Calculated properties

Compound  Symmetry  Case  measured  Theory  Remark  Result
hexagonal GeSb₄Te₇  -  +0.5% uniaxial deformation along [0001]  -  rev-vdW-DF2  -  average volume per atom 31.7 Å³/atom
Hf₃Fe₂Ge₃  No. 63  -  -  DFT-PBE  -  net magnetic moment μ 0.00 Bohr magnetons per atom
AgBiS₂  No. 166  +1.2% uniaxial deformation along [11-20]  -  DFT-PBEsol  -  min. optical phonon freq. at Γ (imag. as negative) 67.72 1/cm
ordered Al₀.₅Ga₀.₅N  No. 156  -  -  PET-OMAD-S (machine-learned potential)  without LO-TO splitting  maximum zone-center phonon frequency (no LO-TO splitting) 692 1/cm
TiGeSi  F222  +1% biaxial strain in the (001) plane  -  MACE-MPA-0 (machine-learned potential)  -  E(ε) − E(0) 2.622 meV/atom; average in-plane stress (tensile positive) 2.735 GPa
fcc Hf  -  -  Hf (hcp, P63/mmc): band gap = 0 eV (a metal, no gap)  LDA+SOC  -  theoretical bandgap 0.00 eV
MgHgSeTe  No. 160  -  -  HSE06@PBE  -  theoretical bandgap 1.02 eV
AuCuSn2  P-3m1  -  -  MACE-MPA-0 (machine-learned potential)  without LO-TO splitting  maximum zone-center phonon frequency (no LO-TO splitting) 205 1/cm
Ce₂NiSi₃  No. 187  -1.5% uniaxial deformation along [11-20]  -  DFT-PBEsol  doubtful  D(E) averaged from about 0.2 eV below to about 0.2 eV above E_F 1.038 states/eV per atom
BaCaTi₂O₆  No. 99  -  -  DFT-PBE  -  mass per unit volume 4.699 g cm⁻³; mean nearest-neighbour distance 2.027 Å; lattice constant a 5.545 Å; mean Ca-site bond distance (CN = 12) 2.841 Å
Cs₂KLiCl₄  No. 99  -  -  PET-OMat-S (machine-learned potential)  -  ΔE_f -2.03 eV per atom
matlockite PbFCl  -  (100)-plane biaxial strain: -1%  -  DFT-PBEsol  without LO-TO splitting  maximum zone-center phonon frequency (no LO-TO splitting) 290 1/cm
2H-GaP  -  -  GaP (wurtzite, P63mc): band gap = 2.13 eV (nanostructure, 4 K)  PBE0@PBE  -  theoretical bandgap 2.86 eV
YTaO4  P-4m2  -  -  RPBE  doubtful  conduction-band effective mass 0.72 m_e
GeSi2O6  C2  +0.75% uniaxial strain along [001]  -  HSE06@PBE  -  theoretical bandgap 6.48 eV
Ta3Fe3S8  R-3m  on the lattice of Ru3Fe3S8  -  DFT-PBEsol  doubtful  D(E) averaged from about 0.4 eV below to about 0.4 eV above E_F 0.709 states/eV per atom; spin polarization P close to the Fermi level -29.33 %; largest atomic spin magnetic moment 1.750 μB
InSe  -  2D sheet, biaxial strain ε_∥ = +2.4%  -  vdW-DF-C09  doubtful  directional harmonic mean hole mass ⟨1/m_h*⟩⁻¹ 2.922 m_e
TiO2  P6222  -  TiO2 (P42/mnm): volume = 10.41 Å³/atom (diffraction)  optB88-vdW  -  average volume per atom 19.9 Å³/atom
ordered Ga₀.₅Al₀.₅Sb  No. 160  -  -  DFT-PBE  without LO-TO splitting  maximum zone-center phonon frequency (no LO-TO splitting) 307 1/cm
Y₂InN₃  No. 164  -  -  DFT-PBEsol  -  ΔE_f -1.22 eV per atom
In7GaTe4Se4  Pm  -  -  rev-vdW-DF2  -  average volume per atom 32.4 Å³/atom
Ag₃Cd  No. 194  +2% strain along the [11-20] axis, no transverse cell relaxation  -  PET-OMat-S (machine-learned potential)  -  E(ε) − E(0) 2.357 meV/atom; stress along the uniaxial loading direction (positive for tension) 1.913 GPa
BiCuCoSn  No. 156  -  -  DFT (LDA)  -  ΔE_f 0.00 eV per atom
MnCl₂  -  2D sheet  -  hybrid DFT (HSE06)  -  net magnetic moment μ 1.67 Bohr magnetons per atom